Simulation summary

- Ag3PS4 (P-43m), +0.5% biaxial strain in the (111) plane: PET-MAD-S 1.6 (machine-learned potential) (remark: without LO-TO splitting) highest Γ-point phonon frequency 471 cm^-1
- Al1 N1 O4 (P21): r2SCAN lowest ω_opt(Γ) (< 0 if imaginary) 69.06 cm^-1
- ScAgCd2 (Fm-3m), -0.8% biaxial strain in the (111) plane: HSEsol volume 19.0 Å³ per atom
- CsRb2P (Fm-3m): SG4 E_form -0.07 eV per atom
- HfZrCrN3 (C2): PET-OMat-S (machine-learned potential) maximum phonon frequency at Γ (simulation cell) 590.7 cm^-1
- ScS (P-6m2), on the lattice of ScSe: PBEsol (ρλ)_ab 9.064 10⁻¹⁶ Ω m², c-axis resistivity–mean free path product 13.61 10⁻¹⁶ Ω m²
- BaCdCu2P2 (P-3m1): PET-OMat-S (machine-learned potential) (remark: without LO-TO splitting) highest Γ-point phonon frequency 283 cm^-1
- Au3 Ca2 Pt1 (R-3m): r2SCAN c-axis resistivity–mean free path product 20.35 10⁻¹⁶ Ω m²
- H4 K1 Pd2 Rb3 (Amm2): EV93 reciprocal of the direction-averaged inverse hole effective mass 1.777 m0
- Ag1 Al2 Zn1 (P4/mmm): PET-OMat-S (machine-learned potential) (remark: without LO-TO splitting) highest Γ-point phonon frequency 218 cm^-1
- Cd4HgSeTe4 (I-4): HSE06 lowest ω_opt(Γ) (< 0 if imaginary) 35.21 cm^-1
- Pb1 Pd3 (Pm-3m): PBEsol cell parameter a 4.038 Å, ρ 13.28 g cm⁻³, average nearest-neighbor distance ⟨d_NN⟩ 2.855 Å, mean nearest-neighbour (NN) distance of lead for a coordination number of 12 2.855 Å [measured: a = 4.021 Å (Cu3Au type, alloy in Pb1 Pd3 + Pd3Pb2 two-phase field, X-ray diffraction), density 13.32 g/cm³ (synthetic)]
- Pt2 Rh1 Zn1 (Cmmm), biaxially strained by -4.5% in the (001) plane: PET-OMat-S (machine-learned potential) lowest ω_opt(Γ) (< 0 if imaginary) 68.50 cm^-1
- Rb1 Rh1 Se2 (R3m): PBEsol Debye temperature Θ_D from the average sound velocity 255.4 K
- S1 Se2 Te1 W2 (Cm): r²SCAN+rVV10 volume 21.2 Å³ per atom
- Li1 Ru1 Sb1 Ti1 (F-43m): M08-SO calculated band gap 3.94 eV
- AlB2-type YB2 (P6/mmm): HISS electronic DOS in a window of about ±0.4 eV centered on the Fermi energy 0.221 states/eV per atom
- Au1 Ba2 Sb1 (Fm-3m): vdW-DF2 E_form -1.16 eV per atom
- C1 Si3 (P-3m1), +1% uniaxial deformation along [11-20]: r2SCAN electronic DOS in a window of about ±0.2 eV centered on the Fermi energy 0.148 states/eV per atom, ΔE vs. the undeformed cell 0.687 meV per atom, axial stress under uniaxial loading (tensile positive) 1.683 GPa
- As1 In4 N2 Sb1 (Pmm2): BEEF-vdW E_form 0.24 eV per atom
- Cs1 H6 Rb1 Si1 (F-43m): LDA volume 14.3 Å³ per atom
- Al4 C4 Si1 (P63mc), +0.75% uniaxial deformation along [11-20]: r2SCAN volume 11.2 Å³ per atom [measured: unstrained Al4 C4 Si1 (P63mc): volume 11.20 Å³/atom (298 K, diffraction)]
- Cd1 N2 Si1 (I-42d), biaxially strained by -2.25% in the (001) plane: r2SCAN out-of-plane strain normal to (001) 3.043 %
- Mg4 O4 S1 Sr1 (C2/m): PBEsol E_form -2.34 eV per atom